First-principles data

| crystal | symmetry | case | theory | remark | result | experimental value |
|---|---|---|---|---|---|---|
| Bi2TiO5 | Cmc21 | - | r2SCANh, of the electrons alone, at long wavelengths | - | birefringence Δn 0.017; refractive index (RI) 2.194 | - |
| monoclinic InAl₂P₃ | Cc, No. 9 | - | r2SCAN+rVV10 | - | theoretical density 3.30 g/cm^3; energy relative to the most stable decomposition products 3 meV per atom; cohesive energy 4.06 eV per atom | - |
| trigonal ordered Mg₀.₁₂₅Zn₀.₈₇₅O | P3m1, No. 156 | - | Boltzmann equation in r2SCAN | - | highest-to-lowest directional ratio of lattice thermal conductivity κl at 300 K obtained by solving the BTE with r2SCAN force constants 1.18; lowest directional κL at 300 K (r2SCAN, phonon BTE) 27.21 W/(m·K); average phonon linewidth-to-frequency ratio at 300 K from the Boltzmann transport equation with r2SCAN 0.90 %; lattice thermal conductivity (κxx + κyy + κzz)/3 at 300 K in r2SCAN 28.84 W/(m·K) | - |
| Sn2O3 | P21/c | - | HSE06 | - | E_form -1.5 eV per atom | - |
| rhombohedral Pt₂CuSi₄ | R3̄m, No. 166 | - | r2SCAN | - | volume per atom 15 Å³ per atom | - |
| rhombohedral InGeTe₃ | R3̄, No. 148 | temperature: 300 | Boltzmann equation in r2SCAN+rVV10 | - | mean κ_lat at T = 300 K obtained by solving the phonon Boltzmann equation with r2SCAN force constants 1.75 W/(m·K); lowest directional κL at 300 K (r2SCAN, phonon BTE) 0.72 W/(m·K); highest-to-lowest directional ratio of lattice thermal conductivity κl at 300 K obtained by solving the BTE with r2SCAN force constants 3.16; average phonon linewidth-to-frequency ratio at 300 K from the Boltzmann transport equation with r2SCAN 2.61 %; relative coherence contribution to the lattice thermal conductivity at 300 K (BTE, r2SCAN) 5.82 % | thermal conductivity 0.78 W/(m K) (polycrystal, 295 K, laser flash with Dulong-Petit heat capacity) |
| rhombohedral Pd₃Ag₅ | R3̄m, No. 166 | - | r2SCAN+rVV10 | - | a* − b* -1.4 | - |
| wurtzite cadmium telluride | - | - | r2SCAN+rVV10 | - | theoretical density 5.75 g/cm^3; energy relative to the most stable decomposition products -285 meV per atom; cohesive energy 2.43 eV per atom | density 5.9 g/cm³ (wurtzite, 300 K); CdTe (zincblende, F-43m): cohesive energy 2.08 eV per atom |
| rhombohedral ZnGaPS | R3m, No. 160 | - | HSE06 | with a line 96% as strong at 310 cm⁻¹ | ν (strongest IR line, HSE06) 375 cm⁻¹ | - |
| tetragonal Ga₂GeTe (001) surface | P4̄m2, No. 115 | - | r2SCAN+rVV10 | - | surface energy γ 0.9 J/m² | - |
| double perovskite Ca₂AlNbO₆ (111̄) surface | - | - | r2SCAN | - | surface energy γ 1.4 J/m² | - |
| MgTa2O6 | P42/mnm | (110) surface | r2SCAN | - | valence band maximum below the vacuum level 8.0 eV | - |
| rhombohedral Ce₆VO₁₂ | R3̄, No. 148 | - | r2SCAN | - | volume per atom 15 Å³ per atom | - |
| tetragonal HfMn₃ | I4mm, No. 107 | - | r2SCAN | - | theoretical density 8.87 g/cm^3; energy relative to the most stable decomposition products 211 meV per atom; cohesive energy 3.95 eV per atom; N(EF) 0.50 per eV per atom | - |
| tetragonal CuHg₂AlTe₄ | I4̄, No. 82 | temperature: 300 | Boltzmann equation in r2SCAN | - | lattice thermal conductivity (κxx + κyy + κzz)/3 at 300 K in r2SCAN 1.18 W/(m·K); lowest directional κL at 300 K (r2SCAN, phonon BTE) 1.15 W/(m·K); highest-to-lowest directional ratio of lattice thermal conductivity κl at 300 K obtained by solving the BTE with r2SCAN force constants 1.10; average phonon linewidth-to-frequency ratio at 300 K from the Boltzmann transport equation with r2SCAN 4.16 %; relative coherence contribution to the lattice thermal conductivity at 300 K (BTE, r2SCAN) 5.64 % | - |
| rhombohedral MgNi₄O₈ | R3̄m, No. 166 | - | r2SCAN+U, Reuss's bound at 300 K | - | KR (300 K, r2SCAN+U) 101.8 GPa | - |